KTlTe2 [I4/mcm] was studied in LDA, where its cell volume per atom equals 32.3 Å3/atom. Mg2Cd2Sn2Se5S [Cm] was studied in r²SCAN, where its cell volume per atom equals 23.3 Å3/atom. La3CuN3 [P4/mmm] was studied in PET-OMat-S (machine-learned potential), where its cell volume per atom equals 17.8 Å3/atom. Within OFR2, CaNi3ZnAl [P2/m] is found to have a cell volume per atom of 14.6 Å3/atom. K2HfTeO6 [Fm-3m] was studied in PBEsol, where its cell volume per atom equals 12.8 Å3/atom. HfZr2TiO8 [Cmm2] was studied in LDA, where its cell volume per atom equals 11.7 Å3/atom. Within HSE06+D3(BJ), MoSbBi [I4/mmm] (under 1 GPa) is found to have a cell volume per atom of 22.6 Å3/atom. Mg3Sc3Zn2Al [P-62m] was studied in r²SCAN, where its cell volume per atom equals 20.1 Å3/atom. CaMgTl2Br6 [R-3] was studied in MACE-MPA-0 (machine-learned potential), where its cell volume per atom equals 33.3 Å3/atom. WOI4 [P-1] was studied in r2SCAN+rVV10, where its cell volume per atom equals 30.9 Å3/atom. Within PET-OMat-S (machine-learned potential), ZrSnO4 [I-4m2] (+0.8% biaxial strain in the (001) plane) is found to have a cell volume per atom of 14.6 Å3/atom. MgZn2S3 [P3m1] (under 0.5 GPa) was studied in r²SCAN, where its cell volume per atom equals 20.4 Å3/atom. Within HSE06, damiaoite (PtIn2) (under uniaxial strain of +1.5% in the [110] direction) is found to have a cell volume per atom of 22.0 Å3/atom. As measured, unstrained PtIn2 (Fm-3m) has a volume of 21.48 Å³/atom (diffraction). Cs2RbRhCl6 [Fm-3m] was studied in PET-OMAD-S+D3(BJ) (machine-learned potential), where its cell volume per atom equals 29.1 Å3/atom. Within HSE06, SrAg [R-3m] is found to have a cell volume per atom of 37.6 Å3/atom. Experimentally, SrAg (Pnma) has a volume of 31.64 Å³/atom (diffraction). TiIrRhGa [F-43m] was studied in LDA, where its cell volume per atom equals 13.8 Å3/atom. Within vdW-DF-cx, half-Heusler ScPdSb [F-43m] is found to have a cell volume per atom of 21.1 Å3/atom. CaLu2Ru [P4/mmm] was studied in PBEsol, where its cell volume per atom equals 25.5 Å3/atom. ScGaAlN3 [P3m1] ((0001) biaxial strain, ε = +1.5%) was studied in r²SCAN, where its cell volume per atom equals 10.0 Å3/atom. Ag2ZnPbS4 [I-4] was studied in LDA, where its cell volume per atom equals 22.2 Å3/atom. Within LDA, TiMo2Se6 [P3m1] (-1% biaxial strain in the (0001) plane) is found to have a cell volume per atom of 19.5 Å3/atom. TiMo2SiC2 [P63/mmc] was studied in PBEsol, where its cell volume per atom equals 11.5 Å3/atom. Within PBEsol, CaZn2GaAl [Imm2] is found to have a cell volume per atom of 18.5 Å3/atom. Within r²SCAN, CdSe [P63/mmc] is found to have a cell volume per atom of 23.3 Å3/atom. In experiments on CdSe (P63mc), the volume is 28.05 Å³/atom (diffraction).